First-principles data

| Compound | Symmetry | System | Theory | Remark | Result | observed |
|---|---|---|---|---|---|---|
| CuIn<sub>31</sub>P<sub>31</sub>At | R3m | - | r²SCAN+rVV10 | - | shear modulus G 32 GPa; Young's modulus E 84 GPa | - |
| pyrochlore yttrium pyrogermanate | - | - | PBE0 | - | mean atomic volume 11 Å^3/atom | Y2Ge2O7 (P41212): volume 13.02 Å³/atom (diffraction) |
| NaZr3N3H | Pm-3m | - | r2SCAN | - | magnetic moment 0.0 μB per atom | - |
| Bi<sub>2</sub>Ge<sub>2</sub>S<sub>5</sub> (301) surface | Pnma | - | r2SCAN | - | γ<sub>surf</sub> 0.2 J/m² | - |
| Cs<sub>2</sub>MoTeF<sub>12</sub> | P1 | - | HSE06 | - | theoretical bandgap energy 3.0 eV | - |
| RuOs<sub>2</sub>Te<sub>6</sub> | Pbca | - | r²SCAN+rVV10 | - | bulk modulus 138 GPa | - |
| Tc2Pt7 | C2/m | - | r2SCAN | - | mass density 19.22 g cm⁻³; cohesive energy E<sub>c</sub> 5.94 eV per atom; electronic density of states at the Fermi level N(E<sub>F</sub>) 0.997 per eV per atom | - |
| Hf<sub>2</sub>BN | P-6m2 | - | r2SCAN | - | magnetic moment 0.0 μB per atom | - |
| La<sub>2</sub>Ni<sub>2</sub>Al | Immm | - | r2SCAN | - | mean atomic volume 21 Å^3/atom | - |
| fergusonite holmium niobate | - | W<sub>Nb</sub> | the study of a defect in HSE06 (with r²SCAN's lattice and size correction) | 4f levels left out | HSE06 defect acceptor level above the VBM 4.63 eV; HSE06 energy separation between the deepest defect level and the nearest band edge 1.48 eV; HSE06 donor transition level of the dopant below the conduction-band minimum 1.48 eV | - |
| Na<sub>3</sub>TeF | Pm-3m | - | r²SCAN+rVV10 | - | mass density 3.58 g cm⁻³; energy relative to competing phases -13 meV atom⁻¹; cohesive energy E<sub>c</sub> 3.23 eV per atom | - |
| lead selenite (PbSeO<sub>3</sub>) | P2<sub>1</sub>/m | - | r²SCAN+rVV10 | - | shear modulus G 23 GPa; Young's modulus E 60 GPa | - |